AlLi₃SrTe₄ (P-43m), ε_biax = +2% in the (001) plane by PET-OMat-S (machine-learned potential) => volume 32.5 Å³ per atom
YAlO3 (R-3) by DFT-PBE => volume 11.5 Å³ per atom; vs measured: YAlO3 (P63/mmc): volume 12.34 Å³/atom (diffraction)
In₂NP (R-3m) by rev-vdW-DF2 => volume 17.2 Å³ per atom
Si₃Ta₂Zr₃ (P6₃/mcm) by DFT-PBE => volume 17.9 Å³ per atom
Ba₂O₆PbZr (I4/m) by PET-OMAD-S (machine-learned potential) => volume 15.1 Å³ per atom
MoSe₄W (Pmma), ε_biax = -2% in the (100) plane by GFN1-xTB (tight binding) => volume 18.7 Å³ per atom
GeIr₂Si (Pmn2₁) by PW91 => volume 15.4 Å³ per atom
PbPt₆Si₂ (P-6) by DFT-PBEsol => volume 15.7 Å³ per atom
B₇InN₈ (Amm2) by PBE+D3(BJ) => volume 10.0 Å³ per atom
anti-CdCl2-type Cs₂O, under an applied pressure of 2 GPa by DFT-r2SCAN => volume 30.2 Å³ per atom; vs measured: Cs2O (R-3m) at ambient pressure: volume 33.10 Å³/atom (diffraction)
LaNaO₆Ti₂ (P4/mmm) by DFT-PBE => volume 11.9 Å³ per atom
Ga5AlAs6 (Cm), -0.8% uniaxial strain along [001] by SevenNet-0 (machine-learned potential) => volume 23.7 Å³ per atom
Ti3Mo3Al2C4 (P3m1) by DFT-r2SCAN => volume 12.4 Å³ per atom
As₂GaIn₃P₂ (Cm), ε_biax = +1.6% in the (010) plane by DFT-PBE => volume 27.1 Å³ per atom
AlGaN₃Y (Amm2) by DFT-PBEsol => volume 11.5 Å³ per atom
β-quartz GeO₂ by DFT-PBEsol => volume 16.4 Å³ per atom; vs measured: GeO2 (P42/mnm): volume 9.26 Å³/atom (diffraction)
Pb2SSe (Pmn21) by DFT (LDA) => volume 26.8 Å³ per atom
NbPBr (P-6m2) by vdW-DF-cx => volume 19.7 Å³ per atom
MoN₂Zr (P-6m2), ε_biax = +0.5% in the (0001) plane by MACE-MPA-0 (machine-learned potential) => volume 11.3 Å³ per atom
L12 Rh₃Ta by MACE-MPA-0 (machine-learned potential) => volume 14.9 Å³ per atom; vs measured: volume 14.38 Å³/atom (diffraction)
Pb₃SeTe₄Zn₂ (C2/m), uniaxial [100] strain of -0.8% by DFT-PBEsol => volume 29.8 Å³ per atom
FeI₆Sr₂ (Fm-3m) by PET-OMat-S (machine-learned potential) => volume 35.6 Å³ per atom
Pb2ZrTiO6 (P4mm) by DFT-PBE => volume 14.3 Å³ per atom
SeSn₂Te (P4/mmm), ε_biax = +0.75% in the (100) plane by DFT (LDA) => volume 28.2 Å³ per atom
O₄SiSn (F-43m) by SevenNet-0 (machine-learned potential) => volume 22.8 Å³ per atom
OPtSeZn (R3m) by optB86b-vdW => volume 15.3 Å³ per atom
TiW (Pm-3m), ε_biax = +1% in the (001) plane by DFT-r2SCAN => volume 16.0 Å³ per atom
TiSi3O8 (P3), at 1.5 GPa by DFT-PBEsol => volume 16.6 Å³ per atom
HgSTe₂Zn₂ (P3m1) by RPBE => volume 29.9 Å³ per atom
Ti3Bi (P63/mmc), +2% biaxial strain in the (0001) plane by DFT-PBE => volume 19.3 Å³ per atom
trigonal Se, ε_biax = +3.6% in the (11-20) plane by PET-OMAD-S+D3(BJ) (machine-learned potential) => volume 23.2 Å³ per atom; vs measured: unstrained Se (P3121): volume 26.10 Å³/atom (diffraction)
BaCaCd₂Si₂ (Pmm2) by PET-MAD-S 1.6 (machine-learned potential) => volume 27.3 Å³ per atom